{"formula": "Sn2Ge7C3", "sg": "No. 8", "case": "Si_C center (site 2 of 3), 1 out of 9", "xc": "PBEsol", "remark": "doubtful: it relaxed to a cell whose proportions differ from the given one's by over 8%", "N(E) within ~0.4 eV of EF [states/eV per atom]": 0.100}
{"formula": "ScInMnSe3", "sg": "No. 63", "xc": "PBEsol", "remark": "not the ground state", "N(E) within ~0.4 eV of EF [states/eV per atom]": 0.309, "spin polarisation in the vicinity of the Fermi level [%]": -29.84, "arithmetic mean of the Voigt and Reuss shear moduli [GPa]": 21.40, "Young's modulus E in the Hill approximation [GPa]": 52.12, "maximum local spin moment [Bohr magnetons]": 3.830, "Poisson's ratio (Hill)": 0.218}
{"formula": "ZrWMo2S8", "sg": "No. 156", "xc": "r2SCAN+rVV10", "N(E) within ~0.4 eV of EF [states/eV per atom]": 0.135}
{"formula": "hafnium(III) nitride", "sg": "No. 194", "xc": "r2SCAN", "average volume per atom [Å³ per atom]": 12, "observed": "HfN (Fm-3m): volume = 11.53 Å³/atom (diffraction)"}